DFT results

Crystal & Symmetry & System & Method & Remark & Result & experiment \\
\hline
cubic Mg-Ti-Ir-Rh compound MgTiIrRh & #216 & neutral vacancy on the Ir sublattice (V$_\text{Ir}$), periodic cell with 32 atoms & r2SCAN & - & average outward relaxation of the first-neighbor shell around the defect -0.052 Å; maximum atomic displacement in the host lattice 0.107 Å & - \\
tetragonal Y$_3$Fe$_4$Si$_4$ (yttrium iron silicide) & #121 & Ti-for-Y substitution (Ti$_\text{Y}$), 1 out of 9 & r2SCAN & - & mean density of states in a window of roughly ±0.4 eV centred on E$_F$ 0.777 states/eV per atom & - \\
orthorhombic TiW$_2$NbO$_8$ (titanium tungsten niobium oxide) & #65 & - & PBEsol & - & B$_0$ 273 GPa & - \\
rhombohedral ordered Ba$_{0.5}$Sr$_{0.5}$F (11-20) surface & #166 & 6.6 Å thick & r2SCAN & - & work function Φ 2.09 eV & - \\
NdCoGe2 & Cmcm & (001) surface, 4.1 Å film & PBEsol+SOC & - & work function Φ 3.64 eV & - \\
tetragonal ordered SrSe$_{0.8}$Te$_{0.2}$ (1 0 0) surface & #87 & 5.0 Å thick & HSE06 & - & mean nearest-neighbour (NN) spacing 3.009 Å; vertical distance between the film's topmost and bottommost nuclei 4.680 Å; shortest nearest-neighbor distance 2.968 Å & - \\
Zn5In2Te8 & I-4m2 & - & PET-OMAD-S+D3(BJ) (machine-learned potential) & - & c$_{44}$ 27.88 GPa; maximum zone-centre phonon frequency ω$_{max}$ of the modelled cell 218.8 1/cm; Poisson's ratio (Voigt–Reuss–Hill average) 0.293; longitudinal acoustic velocity (polycrystalline average) 3.387 km/s; aggregate shear-wave velocity V$_S$ 1.831 km/s; Debye temperature (elastic) 198.3 K & - \\
rhombohedral Co-Pt-Ni compound Co$_4$PtNi$_2$ (11-20) surface & #160 & 5.1 Å thick & MACE-MPA-0 (machine-learned potential) & - & surface energy per unit area 2.23 J m-2 & - \\
Mg5Rh4Pd & P4/mmm & (110) surface, 8.8 Å film & PET-OMAD-S (machine-learned potential) & - & surface energy per unit area 1.57 J m-2 & - \\
Fe3Si & Fm-3m & Zr substituting for Fe (next to 4 Fe and 4 Si), 1 in 24 & BEEF-vdW & doubtful: it includes the strain energy of another functional's geometry & ΔE$_{sub}$ 1.29 eV & - \\
cubic Mg-Ce compound MgCe (1 1 0) surface & #221 & 8.0 Å thick & PBEsol+SOC & doubtful & total magnetic moment per atom 0.52 μ_B/atom & - \\
tetragonal Ag$_5$F$_4$Br (1 0 0) surface & #87 & 11.7 Å thick & r2SCAN & - & surface energy per unit area 0.36 J m-2 & - \\
monoclinic Al-Cu compound Al$_2$Cu (0 1 0) surface & #11 & 5.6 Å thick & BEEF-vdW & - & work function Φ 4.47 eV & - \\
CdZn2SSe2 & I-4m2 & (100) surface, 10.0 Å film & HISS & - & ionisation energy 6.54 eV & - \\
tetragonal Ti-V-Ir compound Ti$_4$VIr$_3$ (1 0 0) surface & #139 & 4.3 Å thick & HSE06 & doubtful: it includes the strain energy of another functional's geometry & surface energy per unit area 2.09 J m-2 & - \\
PtB (platinum boride) & - & (100) slab, about 8 Å thick, with palladium in place of the outermost platinum & PBEsol & - & calculated energy gap 0.00 eV & - \\
trigonal Ti-Mn-Al compound Ti$_3$Mn$_8$Al & #156 & - & LDA & - & mean density of states in a window of roughly ±0.4 eV centred on E$_F$ 1.178 states/eV per atom & - \\
orthorhombic WAlO$_4$ (tungsten aluminum oxide) & #65 & (1 0 0) surface, 12.7 Å thick & HSE06 & - & calculated energy gap 0.00 eV & - \\
triclinic Al$_3$GaP$_2$As$_2$ & #2 & - & r²SCAN+D4 & - & effective mass of electrons 0.26 mₑ & - \\
ZrRh2Cu & Fm-3m & neutral Zr vacancy, 32-atom cell, from the pure elements & SOGGA & - & formation energy 4.41 eV & - \\
monoclinic NaP$_2$SbS$_6$ & #4 & Ge-for-P substitution (Ge$_\text{P}$) (site 1 of 2), 1 out of 8 & HSE06 & - & lattice parameter along the a axis 6.584 Å; length of lattice vector b 7.909 Å; c-axis length 9.482 Å; ⟨d⟩ from the doped site to its 4 NNs 2.270 Å; change in cell volume per atom 1.411 % & - \\
monoclinic Li$_2$CaBr$_4$ (lithium calcium bromide) & #12 & - & PBEsol & - & mean Li–neighbor distance (4 nearest neighbors) 2.548 Å & - \\
cubic Ti-Nb-Sn compound Ti$_2$NbSn & #225 & neutral vacancy on the Nb sublattice (V$_\text{Nb}$), pure-element reservoirs, 32-atom supercell & PET-MAD-S 1.6 (machine-learned potential) & - & formation energy 0.98 eV & - \\
Mg3Cd3S2Te4 & P1 & P substituting for S (next to 2 Cd and 2 Mg), 1 in 6 & TM & - & net magnetic moment of the simulation cell (spin only) 1 μ_B; largest on-site spin moment 0.264 μ_B & - \\
MnPdNiAu & I-4m2 & - & PBEsol & - & mean density of states in a window of roughly ±0.4 eV centred on E$_F$ 0.925 states/eV per atom; largest on-site spin moment 3.720 μ_B & - \\
tetragonal Y-Pd-Cu compound Y$_3$PdCu$_2$ & #123 & neutral vacancy on the Y sublattice (V$_\text{Y}$) (next to 4 Cu and 4 Pd), pure-element reservoirs, 24-atom supercell & optB88-vdW & doubtful: it includes the strain energy of another functional's geometry & formation energy 2.29 eV & - \\
orthorhombic La-Pd-Ga-Al compound LaPdGaAl$_2$ (0 1 0) surface & #44 & 8.7 Å thick & r²SCAN+SOC & - & work function Φ 3.93 eV & - \\
triclinic La$_3$SnO$_3$ (lanthanum tin oxide) & #2 & S-for-O substitution (S$_\text{O}$) (site 3 of 3), 1 out of 12 & r2SCAN & - & lattice parameter along the a axis 4.021 Å; length of lattice vector b 7.493 Å; c-axis length 11.42 Å; ⟨d⟩ from the doped site to its 4 NNs 2.825 Å; change in cell volume per atom 2.684 % & - \\
tetragonal Mn-Ga-Sn compound MnGaSn & #139 & - & PBEsol & - & lattice parameter along the a axis 4.075 Å; c-axis length 12.23 Å; D$_{calc}$ 7.961 g/cm3; mean nearest-neighbour (NN) spacing 2.619 Å; shortest nearest-neighbor distance 2.584 Å & - \\
triclinic Al$_3$B$_5$N$_5$P$_3$ & #1 & neutral vacancy on the P sublattice (V$_\text{P}$) (next to 4 B), periodic cell with 32 atoms & r²SCAN+D3(BJ)-ATM & - & calculated largest E$_g$ near the Fermi energy 0.947 eV; calculated occupied-unoccupied gap 0.524 eV & - \\
tetragonal Ti$_2$PdSi$_2$ (titanium palladium silicide) & #127 & - & PET-OMAD-S (machine-learned potential) & - & mean atomic volume 14.5 Å³ per atom & - \\
A-type Tb$_2$O$_3$ & - & - & HSE06 & doubtful: the run may have ended in a false, metastable or unconverged electronic or spin state & calculated energy gap 0.00 eV & Tb2O3 (Ia-3): band gap = 3.8 eV (optical edge) \\